Within PBE, L11 CuNi in R-3m is found to have a D(E) averaged from about 0.2 eV below to about 0.2 eV above EF of 0.861 states/eV per atom and a ⟨vF⟩ of 3.477 10⁵ m/s.
bcc Fe was studied in PBEsol, where its cell volume per atom equals 10.8 Å3/atom. Experimentally, it has a volume of 11.70 Å³/atom (8 K, diffraction).
TaW2MoS8 in No. 187 (+0.5% biaxial strain in the (0001) plane) was studied in r²SCAN+rVV10, where its D(E) averaged from about 0.4 eV below to about 0.4 eV above EF equals 0.167 states/eV per atom.
Ni6BGa2 in No. 189 was studied in r2SCAN, where its cell volume per atom equals 10.6 Å3/atom.
HfVO4 in No. 109 was studied in SevenNet-0 (machine-learned potential) (remark: without LO-TO splitting), where its highest Γ-point phonon frequency equals 736 cm-1.
TiCu in No. 187 (-2.4% biaxial strain in the (0001) plane) was studied in PBEsol, where its cell volume per atom equals 13.4 Å3/atom. Measurements on unstrained TiCu (P4/mmm) find a volume of 14.08 Å³/atom (diffraction).
Within PBE, MnPtTe2 in No. 164 (+0.75% uniaxial strain along [11-20]) is found to have an average lateral strain of -0.315 %.
Within PBEsol, Tl3SbS3 in No. 160 (+2.25% uniaxial strain along [11-20]) is found to have a c-axis length of 7.300 angstrom, a crystal density of 7.309 g/cc, an average distance from each atom to its closest neighbor of 2.685 angstrom, a minimum first-shell distance around Sb of 2.454 angstrom, a longest Sb bond length in the first coordination shell of 2.458 angstrom and an average lateral strain of -0.646 %. In the lab, unstrained Tl3SbS3 (R3m) shows a = 9.519, c = 7.364 Å (diffraction).
h-BN in No. 194 (+1.2% biaxial strain in the (0001) plane) was studied in LDA (VWN), where its electron effective mass equals 0.51 m_e.
Within HSE06@PBE, CdZnSeTe in No. 160 (+0.5% uniaxial strain along [1-100]) is found to have a calculated E_gap of 1.51 eV.
Within PBE+D3(BJ), InAlAsBi in No. 160 is found to have a wavenumber of the lowest-lying optical phonon at the Brillouin zone centre (negative if imaginary) of 35.18 cm-1.
Within RPBE+D3, WZ AlAs is found to have a C33 of 153.9 GPa and a C44 of 31.80 GPa.